| Crystal | Symmetry | Theory | Result | experiment |
|---|---|---|---|---|
| KMnCl₃·2H₂O | P1̄ | r2SCAN+U | volume 16 A^3/atom | volume 16.09 Å³/atom (diffraction) |
| Sr2Mg2Pt | C2/c | r2SCAN meta-GGA | volume 30 A^3/atom | - |
| SrMoON₂ | P1 | r2SCAN meta-GGA | conduction-band effective mass at 22° from the a axis 0.59 m0; effective electron mass at 21° to the [11̄1̄] direction 1.2 m0; electron effective mass m* along a direction tilted 25° from the reciprocal axis b* 22 m0 | - |
| Sc4Pt2Ga5 | P2/m | r2SCAN meta-GGA | average partial charge on scandium by Bader partitioning 1.55 e; average partial charge on platinum by Bader partitioning -1.60 e; average partial charge on gallium by Bader partitioning -0.60 e | - |